{"compound": "SnZrTiS₆", "space_group": "#8", "system": "+1.6% equibiaxial strain in (001)", "method": "HSE06+D3(BJ)", "volume per atom [Å3/atom]": 21.1}
{"compound": "Hf3CN2", "space_group": "P-62m", "method": "DFT (PBEsol)", "remark": "without LO-TO splitting", "highest Γ-point phonon frequency [cm-1]": 545}
{"compound": "AlGaIn₂P₄", "space_group": "#6", "method": "DFT-LDA", "lowest zone-centre optic mode frequency (negative when imaginary) [cm-1]": 52.42}
{"compound": "Pt₂Hf₂Ca", "space_group": "#139", "method": "DFT (PBEsol)", "bulk modulus B [GPa]": 121}
{"compound": "Ti₃TaSb₂P₂", "space_group": "#156", "system": "constrained to the ZrTi₃Sb₂P₂ lattice", "method": "DFT-LDA", "D(E) averaged from about 0.2 eV below to about 0.2 eV above EF [states/eV per atom]": 0.445}
{"compound": "Mo₂GeSi₃", "space_group": "#38", "method": "rev-vdW-DF2", "volume per atom [Å3/atom]": 14.1}
{"compound": "GaAlAg₃Sr", "space_group": "#194", "method": "MACE-MPA-0 (machine-learned potential)", "Voigt–Reuss–Hill shear modulus [GPa]": 23.89, "Young's modulus (Voigt–Reuss–Hill average) [GPa]": 62.34, "Γ-point frequency of the computational cell's topmost phonon branch [cm-1]": 236.2, "ΔH_mix relative to SrAg₃Ga₂ (P6/mmm) and SrAg₃Al₂ (P6/mmm) [meV/atom]": 0.780, "Poisson's ratio from the Hill-averaged bulk and shear moduli": 0.305, "longitudinal sound speed in the polycrystalline material [km s⁻¹]": 3.613}
{"compound": "GaAl₂InAs₂Sb₂", "space_group": "#6", "system": "+0.75% equibiaxial strain in (010)", "method": "DFT (r2SCAN)", "E(ε) − E(0) [meV/atom]": 1.195, "mean biaxial stress (tension positive) [GPa]": 0.931}
{"compound": "Au₂CuAsSe₄", "space_group": "#121", "method": "hybrid DFT (HSE06)", "D(E) averaged from about 0.2 eV below to about 0.2 eV above EF [states/eV per atom]": 0.035}
{"compound": "GaCl", "space_group": "#12", "method": "DFT-LDA", "remark": "without LO-TO splitting", "highest Γ-point phonon frequency [cm-1]": 314}
{"compound": "Li6OTe2", "space_group": "P-3m1", "method": "SOGGA11-X", "calculated direct band gap [eV]": 3.883}
{"compound": "Ge₂P₂Te₅", "space_group": "#164", "method": "BEEF-vdW", "formation energy [eV atom⁻¹]": 0.11}
{"compound": "Ti2TaWC4", "space_group": "P2/m", "method": "PET-OMat-S (machine-learned potential)", "Voigt–Reuss–Hill shear modulus [GPa]": 181.9, "Young's modulus (Voigt–Reuss–Hill average) [GPa]": 450.1, "Poisson's ratio from the Hill-averaged bulk and shear moduli": 0.237, "longitudinal sound speed in the polycrystalline material [km s⁻¹]": 7.253, "polycrystalline transverse sound velocity [km s⁻¹]": 4.258, "ΘD (elastic) [K]": 641.4}
{"compound": "Ti2Nb3", "space_group": "R-3m", "system": "on the lattice of Ti2W3", "method": "DFT (PBEsol)", "electron-phonon resistivity at 300 K [μΩ cm]": 47.3}
{"compound": "Ga₂AlCd₃Sb₃Te₃", "space_group": "#8", "method": "hybrid DFT (HSE06)", "electron effective mass [mₑ]": 0.06}
{"compound": "AgZn₂BaGe", "space_group": "#107", "method": "hybrid DFT (HSE06)", "calculated electronic band gap [eV]": 0.00}
{"compound": "NiAs-type TiS", "method": "PBEsol+DMFT", "largest long-lived d-shell local moment in the paramagnetic state [μB]": 0.203, "highest instantaneous on-site magnetic moment of the d electrons [μB]": 1.622, "quasiparticle mass enhancement 1/Z": 1.289}
{"compound": "GaCoMn₂", "space_group": "#216", "system": "+2.4% equibiaxial strain in (001)", "method": "DFT (r2SCAN)", "remark": "without LO-TO splitting", "highest Γ-point phonon frequency [cm-1]": 282}
{"compound": "SiO₂", "space_group": "#20", "system": "+3% [001] uniaxial strain", "method": "PET-MAD-S 1.6 (machine-learned potential)", "volume per atom [Å3/atom]": 15.3, "measured": "unstrained SiO2 (C2221): volume = 15.08 Å³/atom (diffraction)"}
{"compound": "Li₂RbCsSe₂", "space_group": "#99", "method": "DFT (PBEsol)", "formation energy [eV atom⁻¹]": -1.20}
{"compound": "Fe₂Pt₅Co", "space_group": "#139", "method": "DFT (PBEsol)", "lowest zone-centre optic mode frequency (negative when imaginary) [cm-1]": 51.00}
{"compound": "GaAlSb₂", "space_group": "#160", "system": "(4+4) SL", "method": "DFT (r2SCAN)", "volume per atom [Å3/atom]": 29.2}
{"compound": "AlNb₃C", "space_group": "#221", "method": "DFT-LDA", "formation energy [eV atom⁻¹]": -0.23}
{"compound": "BiLiRb₂", "space_group": "#63", "system": "-2% equibiaxial strain in (001)", "method": "vdW-DF-C09", "E(ε) − E(0) [meV/atom]": 3.055, "mean biaxial stress (tension positive) [GPa]": -0.619}
{"compound": "Al₂TeSe₄", "space_group": "#87", "system": "+1% equibiaxial strain in (001)", "method": "hybrid DFT (HSE06)", "calculated direct band gap [eV]": 2.635}
{"compound": "CuScSe₂", "space_group": "#62", "method": "DFT (PBEsol)", "volume per atom [Å3/atom]": 19.9}
{"compound": "HRhSe₂", "space_group": "#31", "system": "constrained to the HRhS₂ lattice", "method": "rVV10", "lowest zone-centre optic mode frequency (negative when imaginary) [cm-1]": 66.90}
{"compound": "ScAu₂F₅", "space_group": "#71", "system": "at a pressure of 6 GPa", "method": "MACE-MPA-0 (machine-learned potential)", "volume per atom [Å3/atom]": 14.2}
{"compound": "SiGe", "space_group": "Pmma", "system": "at 2 GPa", "method": "DFT (r2SCAN)", "volume per atom [Å3/atom]": 20.9}
{"compound": "Ti₂N", "space_group": "#63", "method": "GFN1-xTB (tight binding)", "remark": "doubtful: it relaxed to a cell whose proportions differ from the given one's by over 8%", "Voigt–Reuss–Hill shear modulus [GPa]": 73.08, "Young's modulus (Voigt–Reuss–Hill average) [GPa]": 194.9, "Poisson's ratio from the Hill-averaged bulk and shear moduli": 0.333, "longitudinal sound speed in the polycrystalline material [km s⁻¹]": 7.646, "polycrystalline transverse sound velocity [km s⁻¹]": 3.823, "ΘD (elastic) [K]": 555.5}
{"compound": "Zn₄Cu₂Au₄ZrHf", "space_group": "#12", "method": "DFT (PBEsol)", "remark": "doubtful: the cell and its end members may not have kept one structure", "ΔH_mix relative to ZrAu₂CuZn₂ (P3̄m1) and HfAu₂CuZn₂ (P3̄m1) [meV/atom]": 0.414}
{"compound": "In₅PAsSb₃", "space_group": "#160", "method": "v2-sregTM", "D(E) averaged from about 0.2 eV below to about 0.2 eV above EF [states/eV per atom]": 0.042}